Simulation summary

Within HSE06 hybrid DFT, CdAlSbSe [R3m, No. 160] is found to have a theoretical least direct gap of 1.27 eV.

zinc blende BeO was studied in HSE06 hybrid DFT, where its theoretical least direct gap equals 9.52 eV. Measurements on BeO (wurtzite, P63mc) find a band gap of 10.6 eV.

BaLu2Te4 [Pnma, No. 62] was studied in HSE06 hybrid DFT, where its theoretical least direct gap equals 1.33 eV.

Within HSE06 hybrid DFT, NaGaS2 [I-42d, No. 122] is found to have a theoretical least direct gap of 3.81 eV.

Within HSE06 hybrid DFT, scheelite-type AgTcO4 [I41/a] is found to have a theoretical least direct gap of 3.55 eV, a density of 5.11 g/cm³ and an energy above competing phases of -126 meV/atom.

Within HSE06 hybrid DFT, pyrochlore Lu2Ti2O7 is found to have a theoretical least direct gap of 4.47 eV, a theoretical band gap with spin-orbit coupling of 4.43 eV, a density of 7.42 g/cm³ and an energy above competing phases of 21 meV/atom. When Lu2Ti2O7 (Fd-3m) is measured, the density is 7290 kg/m³.

Mg2Si2As3P [C2, No. 5] was studied in HSEsol, where its theoretical least direct gap equals 1.71 eV, its theoretical band gap with spin-orbit coupling equals 1.68 eV, its density equals 3.35 g/cm³ and its energy above competing phases equals 2 meV/atom.

Within HSEsol, chalcopyrite MgSiAs2 is found to have a theoretical least direct gap of 1.68 eV, a theoretical band gap with spin-orbit coupling of 1.64 eV, a density of 3.66 g/cm³ and an energy above competing phases of -18 meV/atom. In the lab, it shows an optical gap of 1.83 eV (at an unstated temperature) and a band gap of 1.83 eV.